{"compound": "PdAuZn", "space_group": "Cm, monoclinic", "system": "-0.75% biaxial strain in the (001) plane", "method": "HSEsol", "volume [Å³ per atom]": 14.8}
{"compound": "HgPbS₂", "space_group": "P4̄m2, tetragonal", "method": "LDA", "volume [Å³ per atom]": 29.4}
{"compound": "Nb₂Ni₃Co", "space_group": "R3̄m, rhombohedral", "system": "at 10 GPa", "method": "r2SCAN", "volume [Å³ per atom]": 12.1}
{"compound": "Hf₅Pt₃", "space_group": "P4̄m2, tetragonal", "system": "on the lattice of Ti5Pt3", "method": "rev-vdW-DF2", "remark": "doubtful", "density of states within about 0.2 eV of the Fermi level [states/eV per atom]": 0.564}
{"compound": "CdHg₂Zn₂S₅", "space_group": "R3m, rhombohedral", "method": "PET-OMAD-S (machine-learned potential)", "volume [Å³ per atom]": 22.7}
{"compound": "Ga2O3", "space_group": "R3m", "experimental value": "Ga2O3 (monoclinic beta, C2/m): highest zone-centre phonon 766.7 cm⁻¹ (single crystal, 300 K, Raman scattering)", "method": "r2SCAN", "remark": "without LO-TO splitting", "highest zone-center phonon [cm⁻¹]": 722}
{"compound": "Ba₂IrZnN", "space_group": "P4/mmm, tetragonal", "system": "+2% uniaxial strain along [110], other dimensions held", "method": "HSE06", "calculated band gap [eV]": 0.00}
{"compound": "TaVCN", "space_group": "Imm2, orthorhombic", "method": "LDA+SOC", "remark": "doubtful: it includes the strain energy of another functional's geometry", "formation energy [eV per atom]": -0.82}
{"compound": "HfW₃", "space_group": "P4/mmm, tetragonal", "system": "on the lattice of HfNb3", "method": "PBEsol", "phonon-limited resistivity at 300 K [μΩ cm]": 14.3}
{"compound": "Si5CGe4", "space_group": "R3m", "system": "-3% uniaxial strain along [0001]", "method": "GFN1-xTB (tight binding)", "volume [Å³ per atom]": 20.3}
{"compound": "Ba₄O₃", "space_group": "P4̄3m, cubic", "system": "+3.6% biaxial strain in the (111) plane, other dimensions held", "method": "PBEsol", "energy relative to the unstrained cell [meV/atom]": 18.40, "mean in-plane stress, positive in tension [GPa]": 2.489}
{"compound": "BeZn₄SeTe₄", "space_group": "Imm2, orthorhombic", "system": "+0.75% biaxial strain in the (001) plane", "method": "r2SCAN", "static dielectric constant": 10.5}
{"compound": "HoCo₃B₂", "space_group": "P6/mmm, hexagonal", "system": "+3% uniaxial strain along [11-20], other dimensions held", "method": "HSE06", "remark": "doubtful", "density of states within about 0.2 eV of the Fermi level [states/eV per atom]": 0.179, "spin polarisation near the Fermi level [%]": 9.44}
{"compound": "Cd7HgTe8", "space_group": "P3m1", "method": "r2SCAN", "volume [Å³ per atom]": 35.3}
{"compound": "TaIrRhAl", "space_group": "I4̄m2, tetragonal", "method": "PET-OMAD-S (machine-learned potential)", "lowest optical phonon at the zone centre (negative if imaginary) [cm⁻¹]": 125.4}
{"compound": "RbK₂InCl₄", "space_group": "P2/m, monoclinic", "system": "-1.5% biaxial strain in the (001) plane", "method": "PBEsol", "energy relative to the unstrained cell [meV/atom]": 1.001, "mean in-plane stress, positive in tension [GPa]": -0.341}
{"compound": "MgTe", "space_group": "R3m, rhombohedral", "system": "at 2 GPa", "experimental value": "MgTe (F-43m) at ambient pressure: band gap 3.5 eV (quoted in the Experimental column of Table 1)", "method": "LC-ωPBE", "calculated smallest direct gap [eV]": 8.108}
{"compound": "BaSr₃O₄", "space_group": "Pm3̄m, cubic", "system": "+1% biaxial strain in the (001) plane", "method": "rigid-ion Morse (force field)", "remark": "without LO-TO splitting", "highest zone-center phonon [cm⁻¹]": 447}
{"compound": "W₃MoS₂Se₆", "space_group": "P3m1, trigonal", "system": "-0.75% biaxial strain in the (0001) plane", "method": "PET-OMat-S+D3(BJ) (machine-learned potential)", "lowest optical phonon at the zone centre (negative if imaginary) [cm⁻¹]": 16.07}
{"compound": "NbSi₂", "space_group": "Cmcm, orthorhombic", "method": "LDA", "density of states within about 0.2 eV of the Fermi level [states/eV per atom]": 0.413}
{"compound": "VCu₃", "space_group": "Pm3̄m, cubic", "method": "MS1", "magnetic moment [μB per atom]": 0.83}
{"compound": "CuMg₂As₂O₈", "space_group": "P1̄, triclinic", "method": "PBEsol", "lowest optical phonon at the zone centre (negative if imaginary) [cm⁻¹]": 110.0}
{"compound": "La₃Au₃Sb₂AsH₃", "space_group": "R3, rhombohedral", "method": "r2SCAN", "volume [Å³ per atom]": 20.3}
{"compound": "SrPd₂Pt₂Ag", "space_group": "Imm2, orthorhombic", "method": "PET-OMAD-S (machine-learned potential)", "bulk modulus [GPa]": 135}
{"compound": "GeSi₃", "space_group": "P4̄m2, tetragonal", "system": "at 6 GPa", "experimental value": "Si0.75Ge0.25 (alloy, amorphous): thermal conductivity 0.76 W/(m K) (film, differential 3-omega), thermal conductivity 0.76 W/(m K) (298 K, cross-plane, sputtered film)", "method": "PBEsol", "remark": "doubtful", "mean lattice thermal conductivity at 300 K [W/(m K)]": 57.05, "lattice thermal conductivity across the c axis at 300 K [W/(m K)]": 61.22, "lattice thermal conductivity along the c axis at 300 K [W/(m K)]": 48.70, "mean lattice thermal conductivity at 300 K with a single isotope of each element [W/(m K)]": 63.53}
{"compound": "CsRhTe₂", "space_group": "R3̄m, rhombohedral", "method": "HSE06", "lowest optical phonon at the zone centre (negative if imaginary) [cm⁻¹]": 50.67}
{"compound": "Hf₂NS", "space_group": "P6₃/mmc, hexagonal", "method": "SOGGA", "calculated band gap [eV]": 0.00}
{"compound": "Na₂LaSbTe₄", "space_group": "P2/m, monoclinic", "method": "r2SCAN", "formation energy [eV per atom]": -1.09}
{"compound": "Sn₃S₂Se₄", "space_group": "P3m1, trigonal", "system": "-0.5% uniaxial strain along [0001]", "method": "r2SCAN+D3(BJ)", "volume [Å³ per atom]": 25.1}
{"compound": "MgSiPAs", "space_group": "I2₁2₁2₁, orthorhombic", "method": "HSE06", "lattice constant a [Å]": 5.778, "lattice constant b [Å]": 5.856, "lattice constant c [Å]": 10.43, "density [g/cm³]": 2.980, "mean distance to the nearest neighbour [Å]": 2.357}
{"compound": "In4As3P", "space_group": "Cm", "method": "PBEsol", "lowest optical phonon at the zone centre (negative if imaginary) [cm⁻¹]": 39.47}
{"compound": "YAu₂", "space_group": "I4/mmm, tetragonal", "method": "optB88-vdW", "volume [Å³ per atom]": 21.1}